First-principles data

- AlCu (P6/mmm), +2.4% uniaxial strain along [1-100]: SevenNet-0 (machine-learned potential) V/N 15.5 A^3/atom; vs measured: unstrained AlCu (C2/m): volume = 14.03 Å³/atom (diffraction)
- Ta2Nb3 (Fmmm): HSE06 (remark: without LO-TO splitting) ω_max(Γ) 166 cm-1
- PH4Br (P4/nmm), +4.5% shear strain between [100] and [001]: HSE06+BSE refractive index at λ = 589 nm from the Bethe–Salpeter equation 2.204
- In5PAs2Sb2 (Imm2), +1.2% shear strain between [100] and [001]: HSE06 calculated E_g 0.30 eV
- Pt3Hg2 (P-3m1): r2SCAN D_calc 19.03 g/cm³, mean nearest-neighbor separation 2.836 Å, lattice parameter a 2.955 Å, c-axis lattice parameter 11.39 Å, average nearest-neighbor distance at the 12-coordinate Hg site 2.904 Å
- InGaAl2Sb4 (P-4m2): PBEsol+D3 (remark: without LO-TO splitting) ω_max(Γ) 334 cm-1
- K2PF5 (I4mm): PBEsol bulk modulus B_0 20 GPa
- GaAl3AsBi3 (P3m1): PBEsol bulk modulus B_0 47 GPa
- LiAg2La3O6 (C2/m): AM05 effective mass of electrons 0.77 mₑ
- NbTa4 (I4/mmm), on the lattice of NbW4: r2SCAN product of resistivity and electron mean free path along the c direction 4.770 10⁻¹⁶ Ω m²
- CdZn2Te3 (Cc), -0.75% biaxial strain in the (001) plane: PBEsol strain energy per atom 0.988 meV/atom, average in-plane normal stress (+ tensile, − compressive) -0.713 GPa
- cubic Mg2Si, +2% biaxial strain in the (111) plane: PBEsol+D3(BJ) (remark: without LO-TO splitting) ω_max(Γ) 307 cm-1; vs measured: unstrained Mg2Si (Fm-3m): highest zone-centre phonon = 266.9 cm⁻¹ (300 K, infrared-active TO mode)